| Compound | Symmetry | Case | lab value | Functional | Remark | Result |
|---|---|---|---|---|---|---|
| SbF3 | No. 15 | - | SbF3 (Ama2): optical gap = 4.3 eV (UV-vis-NIR absorption edge) | HSE06+D3 | - | calculated band gap 5.5 eV |
| RbBi2F7 | No. 166 | - | - | PET-MAD, harmonic, on a structure that the potential relaxed and DFT didn't | - | lowest optical phonon at Γ (negative if imaginary) by a learned potential 3 cm⁻¹; highest phonon at Γ without the LO shift by a learned potential 487 cm⁻¹; lowest phonon among the waves that double the cell (negative if imaginary) by a learned potential -48 cm⁻¹; most imaginary phonon (negative, or 0 if there is none) by a learned potential -48 cm⁻¹; top of the phonon spectrum by a learned potential 493 cm⁻¹ |
| Mg2Hg2Al | No. 143 | wavelength: 350, thickness: 10 | - | PBEsol, for the best-conducting or the mean polarisation | - | energy of the lowest plasmon for the best-conducting or the mean polarisation 10.56 eV |
| NaZnF3 | R3c | - | - | DD-r2SCANH with spin-orbit coupling | - | calculated band gap 10.2 eV |
| Cs2PbO3 | No. 63 | - | - | HSE06 | - | formation energy -1.1 eV/atom |
| Li3PdHF2 | No. 187 | - | - | r²SCAN | - | formation energy -1.9 eV/atom |
| Ba6PdPt | No. 149 | - | - | r²SCAN | - | share of sunlight that a flat surface absorbs 47 %; plasmonic quality −ε1/ε2 at 633 nm 0.71; reflectance at 633 nm 59 %; transmittance of daylight through a film 10 nm thick 55 % |
| LiCa4(BO3)3 | No. 9 | - | - | r²SCAN | - | net magnetic moment 0.0 μB/atom |
| CsN3 | No. 166 | - | - | r²SCAN | - | net magnetic moment 0.0 μB/atom |
| SrCu2SiSe4 | I222 | - | - | r2SCAN, averaged at 300 K | - | mean hole mass 0.439 mₑ |
| Mg2GaSbO6 | R3 | - | - | r²SCAN | - | hole mass in the heaviest direction 3.75 mₑ; holes' distance to the next band at their edge 0.17 eV; electrons' least distance to the next band, among the states near their edge 4.39 eV; holes' least distance to the next band, among the states near their edge 0.03 eV |
| Pd4PtAlI2 | No. 139 | - | - | r2SCAN+rVV10 | - | formation energy -0.4 eV/atom |
| Y2PdAl | Fm-3m | - | - | PBEsol | - | density 5.84 g/cm³; states at Fermi level 0.77 per eV per atom |
| BaGa4O7 | No. 15 | - | - | r2SCAN+rVV10 | - | net magnetic moment 0.0 μB/atom |
| Sr2VO4(OH) | P21/c | - | - | r²SCAN | - | formation energy -2.8 eV/atom |
| CsAg2Bi | No. 166 | - | - | r2SCAN+rVV10 | - | formation energy -0.1 eV/atom |
| RbGeF3 | No. 38 | - | - | r²SCAN | without LO-TO splitting | highest zone-center phonon frequency 493 cm-1 |
| Al(SO4)(OH) | No. 15 | - | - | r2SCAN+rVV10 | - | density 3.07 g/cm³; energy above competing phases -25 meV/atom; cohesive energy 4.98 eV/atom |
| Rb2LiYCl6 | No. 225 | - | - | r2SCAN+rVV10 | - | formation energy -2.5 eV/atom |
| beta-ZrNBr | - | - | - | r2SCAN+D4 | - | net magnetic moment 0.0 μB/atom |
| KZnSb | No. 187 | - | - | r2SCAN+rVV10 | - | net magnetic moment 0.0 μB/atom |
| B20 PdAl | - | - | PdAl (phase not stated): formation enthalpy = -180 kJ/mol, or -0.95 eV/atom | r²SCAN | - | formation energy -0.9 eV/atom |
| TiMnFeCo | No. 216 | - | - | r²SCAN | - | volume 12 Å³/atom |
| Ba4AsNTe | I4mm | - | - | r2SCAN+rVV10 | - | volume 34 Å³/atom |
| CaPtN | P-6m2 | - | - | r2SCAN+rVV10 | - | density 7.07 g/cm³; energy above competing phases 140 meV/atom; cohesive energy 5.10 eV/atom; states at Fermi level 0.29 per eV per atom |
| LaPaN2Se | Amm2 | temperature: 300 | - | Boltzmann equation in r2SCAN | - | mean lattice thermal conductivity at 300 K by the Boltzmann equation in r2SCAN 10.29 W/(m K) |
| YbAuBi | No. 186 | - | - | r2SCAN+rVV10 | - | density 12.66 g/cm³; energy above competing phases 56 meV/atom; cohesive energy 3.61 eV/atom; states at Fermi level 0.25 per eV per atom |
| Hg2SO4 | No. 5 | - | Hg2SO4 (P2/c): formation enthalpy = -1.0986 eV/atom (298 K) | r2SCAN+rVV10 | - | formation energy -1.0 eV/atom |
| Ir2P | Fm-3m | - | - | r²SCAN | - | plasma energy in r2SCAN 7.94 eV; resistivity at 300 K of a square wire 8 nm wide in r2SCAN 13.0 μΩ cm; phonon-limited resistivity at 77 K by Ziman's formula in r2SCAN 0.62 μΩ cm; rise of the phonon-limited resistivity with temperature at 300 K in r2SCAN 0.37 % per K; Drude lifetime of the electrons at 300 K 20.3 fs; ratio of the highest to the lowest resistivity by direction in r2SCAN 1 |
| ScCoH3 | No. 63 | - | - | r²SCAN | - | largest atomic moment 0.87 μB; magnetisation 0.00 T; lead of parallel spins over the best other order -124.8 meV per magnetic atom |
| LiCaGaF6 | P-31c | - | - | r²SCAN | - | mean lattice thermal conductivity with one isotope of each element at 300 K by the Boltzmann equation in r2SCAN 3.98 W/(m K); share of the heat-carrying phonons' scattering that is by four-phonon collisions at 300 K by the Boltzmann equation in r2SCAN 7 % |
| Zn2GeSiAs4 | C2 | - | - | r2SCAN+rVV10 | - | mean electron effective mass 0.15 m_e |